Computed values

compound & space group & case & measured & theory & remark & highest Γ-point phonon frequency [cm^-1] \\
\hline
RbScTe2 & P63/mmc & +1.6% biaxial strain in the (0001) plane & - & r2SCAN & without LO-TO splitting & 235 \\
Be3MgSeTe3 & R3m & - & - & r2SCAN & without LO-TO splitting & 532 \\
calcium magnesium telluride (CaMgTe2) & Cmcm & - & - & PET-OMAD-S+D3(BJ) (machine-learned potential) & without LO-TO splitting & 285 \\
Co2Ni2GeSi & P4mm & - & - & PBEsol & without LO-TO splitting & 442 \\
ordered GeS0.2Te0.8 & R3m & - & - & r2SCAN & without LO-TO splitting & 290 \\
cobalt silicide (Co2Si) & Fm-3m & +2% equibiaxial strain in (001) & - & r2SCAN & without LO-TO splitting & 419 \\
corundum V2O3 & - & (10-10) plane strained biaxially by -3%, remaining dimensions unchanged & - & r2SCAN & doubtful; without LO-TO splitting & 638 \\
Hf-Nb-Ru-Zn compound HfNbRuZn & I4/mmm & [001], [110] shear strain component = +3.38% & - & MACE-MPA-0 (machine-learned potential) & doubtful: it relaxed to a cell whose proportions differ from the given one's by over 8%; without LO-TO splitting & 201 \\
Ta-Cu compound Ta2Cu & I4/mmm & - & - & PBEsol & without LO-TO splitting & 207 \\
zinc-blende InP & F-43m & +1.6% uniaxial strain parallel to [110] & unstrained InP (zinc blende, F-43m): highest zone-centre phonon 305 cm⁻¹ (single crystal, 300 K, Raman scattering) & r2SCAN & without LO-TO splitting & 296 \\
sodium yttrium silver selenide (NaY2AgSe4) & P2/m & at 2 GPa & - & r2SCAN & without LO-TO splitting & 226 \\
TlPF6 & R-3 & - & - & PBEsol & without LO-TO splitting & 780 \\
Pd-In-Sn-Bi compound PdIn2SnBi & P3m1 & - & - & r2SCAN & without LO-TO splitting & 159 \\
TiNi2In & Fm-3m & - & - & MACE-MPA-0 (machine-learned potential) & without LO-TO splitting & 185 \\
cesium rubidium tin oxide (CsRbSn2O3) & R-3m & (10-10) plane strained biaxially by -2.4%, remaining dimensions unchanged & - & PET-OMAD-S (machine-learned potential) & without LO-TO splitting & 681 \\
CdMgO2 & P4/mmm & - & - & PBEsol & without LO-TO splitting & 496 \\
In-Sn-Pb compound In8SnPb & C2/m & (010) plane strained biaxially by -2.4%, remaining dimensions unchanged & - & r2SCAN & without LO-TO splitting & 123 \\
La2Rh & R-3m & -0.8% biaxial strain in the (0001) plane & - & r2SCAN & without LO-TO splitting & 129 \\
zinc tin antimonide (ZnSnSb2) & P-4m2 & - & - & PBEsol & without LO-TO splitting & 204 \\
yttrium lutetium gallium oxide (Y2LuGaO) & P4/mmm & at 15 GPa & - & MACE-MPA-0 (machine-learned potential) & without LO-TO splitting & 484 \\
copper zirconium sulfide (Cu4ZrS4) & I-42m & +1.6% equibiaxial strain in (110) & - & PBEsol & without LO-TO splitting & 429 \\
Al4GeO8 & C2/m & - & - & MACE-MPA-0 (machine-learned potential) & without LO-TO splitting & 835 \\
hexagonal Co2Ge & P63/mmc & - & - & PBEsol & without LO-TO splitting & 324 \\
cesium rubidium iridium sulfide (CsRb2Ir3S6) & Cm & +2% equibiaxial strain in (001) & - & HSE06 & without LO-TO splitting & 363 \\